* tetragonal LaAu2InAl [P4/nmm, No. 129]: DFT-r2SCAN V/N 22.3 Å³/atom
* PdCu6Au5 [Immm]: DFT-r2SCAN elastic constant C44 67.1 GPa, elastic constant C55 61.2 GPa, elastic constant C66 68.0 GPa
* monoclinic uranyl(VI) iodate (UO2(IO3)2) [P21/c, No. 14]: r2SCAN+SOC valence-band spin splitting Δ_v 0.00 meV, linear-in-k valence-band spin-splitting parameter 0.00 eV Å, magnitude of the conduction-band spin splitting 0.00 meV, linear spin-splitting coefficient of the conduction band 0.00 eV Å
* triclinic Na3V(SO4)3 [P-1, No. 2]: r2SCAN+U ratio of bulk to shear moduli (K/G) 1.92, longitudinal speed of sound 5.06 km/s, transverse sound velocity 2.81 km/s, Debye sound velocity v_D 3.13 km/s, T_Debye 403 K, theoretical minimum κ_L 1.1 W/m·K
* TlPdRhF6 [P312]: DFT-r2SCAN V_zz(Tl) -7.54 ×10²¹ V/m², thallium electric field gradient (EFG) asymmetry parameter 0.00, V_zz(Rh) -1.51 ×10²¹ V/m², rhodium electric field gradient (EFG) asymmetry parameter 0.00, V_zz(F) 12.0 ×10²¹ V/m², fluorine electric field gradient (EFG) asymmetry parameter 0.98
* tetragonal ScCoRh2C [P4/mmm, No. 123]: DFT-r2SCAN optical reflectivity R at 450 nm 52 %, optical reflectivity R at 550 nm 52 %, optical reflectivity R at 633 nm 52 %, optical reflectivity R at 650 nm 53 %
* hexagonal HfTiSbP [P63mc, No. 186]: DFT-r2SCAN (remark: metallic, and in good metals electrons carry most of the heat) ratio of bulk to shear moduli (K/G) 1.60, longitudinal speed of sound 5.27 km/s, transverse sound velocity 3.08 km/s, Debye sound velocity v_D 3.41 km/s, T_Debye 379 K, theoretical minimum κ_L 0.88 W/m·K
* hexagonal AuGaGe [P63mc, No. 186]: DFT-r2SCAN nearest-neighbour bond length d(Ga–Ge) 2.48 Å, nearest-neighbour bond length d(Au–Ge) 2.61 Å
* rhombohedral BiFe2ScO6 [R3, No. 146]: r2SCAN+U nearest-neighbour bond length d(Fe–O) 1.95 Å, nearest-neighbour bond length d(Sc–O) 2.14 Å, nearest-neighbour bond length d(Bi–O) 2.34 Å
* tetragonal VPt6Al [P4/mmm, No. 123]: DFT-r2SCAN elastic constant C11 360 GPa, elastic constant C12 197 GPa, elastic constant C13 199 GPa, elastic constant C33 358 GPa, elastic constant C44 118 GPa, elastic constant C66 122 GPa
* α-BIBO [C2, No. 5]: DFT-r2SCAN r2SCAN band gap without spin-orbit coupling 4.42 eV [experiment: band gap = 4.55 eV (single crystal)]
* tetragonal ZrNi6Al [P4/mmm, No. 123]: DFT-r2SCAN J_s 0.061 T, spin polarisation P(E_F) -76 %
* orthorhombic UW3O11 [Pmma, No. 51]: r2SCAN+U average Bader charge of U 2.95 e, average Bader charge of W 3.17 e, average Bader charge of O -1.13 e
* cubic ScMgRhIr [F-43m, No. 216]: DFT-r2SCAN nearest-neighbour bond length d(Mg–Rh) 2.73 Å, nearest-neighbour bond length d(Sc–Ir) 2.73 Å, nearest-neighbour bond length d(Sc–Rh) 2.73 Å
* hexagonal Sc3Ga4Ge2 [P-62m, No. 189]: DFT-r2SCAN absorption cross section per unit volume of a small sphere in water from 400 to 700 nm 11 μm²/μm³, absorption cross section per unit volume of a small sphere in water from 700 to 1350 nm 3.3 μm²/μm³
* orthorhombic Y2Se5 [Cmcm, No. 63]: r2SCAN+rVV10 ε″ (interband, 3 eV) 3.0, ε″ (interband, 5 eV) 10